When W2TeSe3 in P-6m2, No. 187 is calculated with r2SCAN+rVV10, the cell volume per atom is 21.9 Å3/atom.
We ran the study of a defect (r2SCAN, against HSE06's band edges) on a H_i center in Rb2MgCl4 in I4/mmm, No. 139 and found that its E_form (mid-gap Fermi level, growth conditions favoring the defect) is 2.23 eV and its formation energy of interstitial H⁺ with the Fermi level at the valence band maximum is -0.89 eV.
We ran r2SCAN+rVV10 on SnP4O11 in C2/m, No. 12 and found that its total magnetic moment per atom is 0.00 μB/atom.
We ran GGA-PBEsol on CsLaIr4Ge2Si2 in P4/mmm, No. 123 and found that its cell volume per atom is 20.7 Å3/atom.
When the (001) surface of V4N5 in I4/m is calculated with r²SCAN, the surface energy is 1.00 J/m2.
When Tl2Bi4PtO8 in P-1, No. 2 is calculated with HSE06+D3, the total magnetic moment per atom is 0.00 μB/atom.
When Ba6Sc2Ti4O17 in P63/mmc, No. 194 is calculated with HSE, the formation enthalpy is -3.29 eV per atom.
When monoclinic Cu2GeS3 in Cc is calculated with DD-RSH-CAM with spin-orbit coupling, the theoretical band gap is 1.51 eV. Measurements on it find a band gap of 1.59 eV (exciton photoluminescence).
We ran r2SCAN+rVV10 on Al7Te8I5 in P1, No. 1 and found that its theoretical band gap is 2.30 eV.
We ran r²SCAN on BaLa9Al2N8 in P4/nmm and found that its formation enthalpy is -1.29 eV per atom.
We ran r2SCAN0 on CaMg2F6 in C2/m, No. 12 and found that its theoretical band gap is 10.69 eV.
When a (021)-oriented surface of Rh7CuGe8 in Pm, No. 6 is calculated with RPBE (remark: on the second side of (021), next to Rh), the E_a(H2(g) dissociative adsorption, RPBE) is 0.23 eV, the RPBE transition-state energy for H2 dissociation is 0.23 eV and the DFT-RPBE energy of side-by-side H2 dissociation products is 0.18 eV.
When a V_Ba^{×} center in Ba13Au14Bi14 in P-3, No. 147 (Ba-rich) is calculated with r²SCAN, the energy of formation is 4.03 eV.
We ran r²SCAN on BaPt3Al2 in P6/mmm, No. 191 and found that its cell volume per atom is 19.0 Å3/atom.
We ran r²SCAN on a (010)-oriented surface of Y2Hf4Ga3N3 in Cmcm, No. 63 and found that its E_vac − E_F is 3.76 eV.
When a V_Co^{×} center in CoPt2Cu in R-3m, No. 166 (Co-rich) is calculated with r²SCAN, the energy of formation is 0.72 eV.
When MgBeF4 in I41/a, No. 88 is calculated with r2SCAN+U, scaled to measurement, the photoluminescence (PL) emission energy of divalent manganese from r2SCAN with a Hubbard U correction is 2.44 eV.
When Mn3V3O8 in P2/c, No. 13 is calculated with r²SCAN, the bulk modulus B is 173 GPa.
When La2CuNbO6 in P21/c, No. 14 is calculated with HSE, the theoretical minimum vertical gap between the valence and conduction bands is 2.74 eV and the theoretical E_g^SOC is 2.72 eV.
We ran r²SCAN on Hf5Te4 in I4/m, No. 87 and found that its cell volume per atom is 24.2 Å3/atom.
When HgZn34PtTe36 in Cm is calculated with HSE, the theoretical band gap is 0.54 eV.
We ran r²SCAN on a H_i center in ThUPt2 in Pmmn, No. 59 and found that its interstitial hydrogen binding energy is 0.33 eV, its partial atomic volume of a single added H atom is -1.8 Å³ and its change in total magnetization of the cell upon insertion of one H atom is 0.62 Bohr magnetons.
We ran GGA-PBEsol on a (0001)-oriented surface of V3B8 in P6/mmm, No. 191 and found that its surface energy is 1.75 J/m2.
We ran r²SCAN on LiAlO2 in Fd-3m, No. 227 and found that its ε_elec from r2SCAN is 2.94.
When Hf3ZrC4 in R-3m, No. 166 is calculated with r²SCAN, the cell volume per atom is 12.6 Å3/atom.
When a (12-32)-oriented surface of Al2O3 in R-3, No. 148 is calculated with r²SCAN, the surface energy is 1.70 J/m2. In experiments on Al2O3 (phase not stated), the mean surface energy is 0.905 J/m² (polycrystal).
When NiAl2HfO6 in R3, No. 146 is calculated with r2SCAN+U, the total magnetic moment per atom is 0.00 μB/atom.
When a (11-20)-oriented surface of LiSiB in P63mc, No. 186 is calculated with r²SCAN, the surface energy is 1.46 J/m2.
We ran r²SCAN on a (101)-oriented surface of Sm2GeSb in Cmcm, No. 63 and found that its E_vac − E_F is 3.67 eV.
When NaGa6Al2TaN10 in R3m is calculated with r²SCAN, the cell volume per atom is 11.3 Å3/atom.
We ran r2SCAN+rVV10 on KBi2 in Cmcm, No. 63 and found that its total magnetic moment per atom is 0.00 μB/atom.
We ran r²SCAN on a (100)-oriented surface of AgHfSbSe4 in P4122, No. 91 and found that its ionization potential (IP) is 5.22 eV.